We ran LDA on chalcopyrite CdSiAs2 in I-42d and found that its volume is 23.0 Å³/atom.

When As5P3 in P1 (P1 order with 58% unlike pairs) is calculated with rVV10, the volume is 23.1 Å³/atom.

When tetragonal Al8 Co1 Ga4 Pt1 Y2 in I4/mmm, no. 139 is calculated with r2SCAN, the volume is 17.6 Å³/atom.

We ran PBEsol on tetragonal La1 Mn1 N1 Si1 in P4/nmm, no. 129 and found that its volume is 15.2 Å³/atom.

In experiments on C1 W1 (P-6m2), the volume is 10.38 Å³/atom (300 K, diffraction). When hexagonal C1 W1 in P63/mmc, no. 194 is calculated with MS1, the volume is 10.4 Å³/atom.

We ran r2SCAN on triclinic Ru1 S4 W3 in P-1, no. 2 and found that its volume is 16.2 Å³/atom.

We ran PBEsol on trigonal C1 Si7 Sn4 in P3m1, no. 156 and found that its volume is 22.9 Å³/atom.

When tetragonal Al1 V5 Zn2 in I4/mmm, no. 139 is calculated with PBEsol, the volume is 13.2 Å³/atom.

In experiments on Cu3 P1 S4 (Pmn21), the volume is 17.52 Å³/atom (diffraction). We ran PBEsol on cubic Cu3 P1 S4 in P-43m, no. 215 and found that its volume is 16.7 Å³/atom.

We ran PET-MAD-S 1.6 (machine-learned potential) on Ag2SnTe3 in Cmc21 and found that its volume is 33.7 Å³/atom.

When Hf3Mo2Se9Te in P3m1 (at 1 GPa) is calculated with r2SCAN+rVV10, the volume is 23.1 Å³/atom.

When monoclinic Au6 Pd1 Ti1 in C2/m, no. 12 is calculated with PET-OMAD-S (machine-learned potential), the volume is 16.3 Å³/atom.

When orthorhombic As2 Ta1 W1 in Imm2, no. 44 is calculated with PBEsol, the volume is 16.4 Å³/atom.

We ran r2SCAN on Ca2Cu6P5 in I4/mmm (-1.6% biaxial strain in the (001) plane) and found that its volume is 14.7 Å³/atom.

When rhombohedral ordered Ti0.5Hf0.5N in R-3m, no. 166 (at 4 GPa) is calculated with PBEsol, the volume is 10.3 Å³/atom.

We ran PBEsol on trigonal ordered Cd0.5Zn0.5O in P3m1, no. 156 and found that its volume is 13.9 Å³/atom.

We ran HSE06 on tetragonal As1 La1 Pt2 in I-42d, no. 122 and found that its volume is 24.6 Å³/atom.

When SnAl2GeP4 in Amm2 (Amm2 order with 0% unlike pairs) is calculated with PET-MAD-S 1.6 (machine-learned potential), the volume is 21.3 Å³/atom.

We ran r2SCAN on orthorhombic Ag2 Ga1 Sb1 Se4 in Ama2, no. 40 and found that its volume is 27.8 Å³/atom.

When trigonal Mn1 P2 Se2 in P-3m1, no. 164 is calculated with vdW-DF-cx, the volume is 19.6 Å³/atom.

We ran PBEsol on hexagonal I3 Pu1 in P63/m, no. 176 and found that its volume is 35.5 Å³/atom.

When trigonal Ir2 O6 Sr1 in P-31m, no. 162 (+1.5% uniaxial strain along [0001]) is calculated with PBEsol, the volume is 14.0 Å³/atom.

We ran MACE-MPA-0 (machine-learned potential) on trigonal C1 N1 V1 W1 in P3m1, no. 156 and found that its volume is 9.5 Å³/atom.

Measurements on TaTe2 (C2/m) at ambient pressure find a volume of 26.32 Å³/atom (diffraction). When 1T'-TaTe2 (at 1.5 GPa) is calculated with r2SCAN+D3(BJ), the volume is 25.6 Å³/atom.

Experimentally, HgS (P3221) has a volume of 23.55 Å³/atom (diffraction). We ran HSE06+D3 on cinnabar (HgS) in P3221, no. 154 and found that its volume is 25.4 Å³/atom.

When tetragonal Ba4 Hf3 Se10 in I4/mmm, no. 139 is calculated with r2SCAN, the volume is 29.6 Å³/atom.

We ran r2SCAN on cubic Co1 Mn1 in Pm-3m, no. 221 (+1.5% uniaxial strain along [001]) and found that its volume is 11.6 Å³/atom.

In the lab, Mg2GeO4 (Fd-3m) shows a volume of 10.01 Å³/atom (diffraction). We ran PBEsol+U on Mg2GeO4 in I-42d and found that its volume is 12.1 Å³/atom.

When Ba2WInO6 in Fm-3m is calculated with LDA, the volume is 13.5 Å³/atom.

When tetragonal C4 Hf4 Nb1 in I4/m, no. 87 is calculated with PET-MAD-S 1.6 (machine-learned potential), the volume is 13.4 Å³/atom.

We ran SevenNet-0 (machine-learned potential) on tetragonal Al3 Ca2 Mg1 Ni4 in P-4m2, no. 115 and found that its volume is 17.4 Å³/atom.

When La4Ni3O8 (I4/mmm) at ambient pressure is measured, the volume is 13.72 Å³/atom (diffraction). When trilayer nickelate La4Ni3O8 (at 6 GPa) is calculated with r2SCAN, the volume is 13.0 Å³/atom.